Calculated properties

Task: estimate the HSE06+D3 result for Sb(SeO4)F3 (P212121).
Answer: E$_f$ -1.32 eV per atom

Task: estimate the DD-RSH-CAM result for hexagonal Mg$_2$O$_8$Ti$_3$ (P6$_3$mc).
Answer: calculated bandgap energy 5.76 eV

Q: What does HSE06 give for wurtzite AsGa (P6$_3$mc)?
A: The calculated min. direct gap is 1.44 eV and the calculated band gap including spin-orbit coupling is 1.32 eV.
In the lab, AsGa (cubic, F-43m) shows a band gap of 1.42 eV (direct). In the lab, AsGa (phase not stated) shows a band gap of 1.43 eV (E0 gap).

Q: What does r2SCAN+U give for the (100) surface of Ba2NiWO6 (Fm-3m) (on: cation) (remark: with the H2O split)?
A: The E$_{ad}$ of H$_2$O on a metal(loid) cation is -1.77 eV and the adsorption energy difference (H$_2$O minus NH$_3$) at a metal or metalloid cation site is -0.90 eV.

Task: estimate the r2SCAN result for Ir2ZnB2 (I4/mmm).
Answer: E$_f$ -0.35 eV per atom

Q: What does r2SCAN give for LaInS3 (Pnma)?
A: The electronic contribution to the dielectric constant from r2SCAN is 8.03.

Q: What does DD-RSH-CAM give for olivine-type Al$_2$BeO$_4$?
A: The calculated bandgap energy is 10.41 eV.
Experimentally, it has a band gap of 9.0 eV (approximate value).

Task: estimate the r2SCAN result for rhombohedral La$_3$O$_6$Sc (R-3).
Answer: mass per unit volume 5.62 g/cm3 and cohesive energy per atom 6.99 eV per atom

Task: estimate the PBEsol result for the (100) surface of InHf6N3 (P21/m).
Answer: surface energy 1.61 J m-2

Task: estimate the r2SCAN result for tetragonal Au$_2$Ca$_2$Pb (P4/mbm).
Answer: mass per unit volume 9.09 g/cm3, E$_{compound}$ − E$_{competing}$ phases -14 meV per atom, cohesive energy per atom 3.53 eV per atom and D(E$_F$) 0.37 per eV per atom

Q: What does RPBE give for the monoclinic Ag$_2$CdGeSe$_3$Te(010) surface (Cm) (remark: relaxed again to a volume 10% larger than its try's)?
A: The RPBE adsorption energy of H is 0.46 eV.

Task: estimate the HSE06+D3 result for CdI2-type S$_2$Si (P-3m1).
Answer: cell volume per atom 17.2 Å3/atom
Measurements on S2Si (I-42d) find a volume of 21.34 Å³/atom (diffraction).